DFT results

## tetragonal GaBN2 (space group #115)
DFT-r2SCAN results
bulk elastic modulus: 268 GPa

## trigonal NiCo4Fe (space group #156)
SevenNet-0 (machine-learned potential) results
bulk elastic modulus: 131 GPa

## tetragonal InPdY2Ge4 (space group #123)
PET-OMAD-S (machine-learned potential) results
bulk elastic modulus: 84 GPa

## tetragonal Bi2AlGa (space group #115), at the lattice parameters of GaAlSb2
optB88-vdW results
bulk elastic modulus: 58 GPa

## cubic Co (space group #225)
SevenNet-0 (machine-learned potential) results
bulk elastic modulus: 122 GPa
lab value: bulk modulus = 187 GPa (fcc)

## Zn2CdHgTe4 (space group P-42m)
PET-OMat-S (machine-learned potential) results
bulk elastic modulus: 38 GPa

## 4H diamond (C) (space group P63/mmc)
MACE-MPA-0 (machine-learned potential) results
bulk elastic modulus: 392 GPa
lab value: C (diamond, Fd-3m): bulk modulus = 444 GPa (295 K)

## L12 Ni3Pd
EAM (force field) results
bulk elastic modulus: 157 GPa

## β-GaSe (space group #194)
DFT (LDA) results
bulk elastic modulus: 34 GPa
lab value: GaSe (P-6m2): bulk modulus = 34 GPa (give or take 2, by compression)

## orthorhombic NbZrSi4 (space group #38)
PET-MAD-S 1.6 (machine-learned potential) results
bulk elastic modulus: 140 GPa

## body-centered cubic Na
AM05 results
bulk elastic modulus: 10 GPa
lab value: bulk modulus = 6.3 GPa (293 K)

## trigonal W5ZrN6 (space group #162)
PET-OMat-S (machine-learned potential) results
bulk elastic modulus: 348 GPa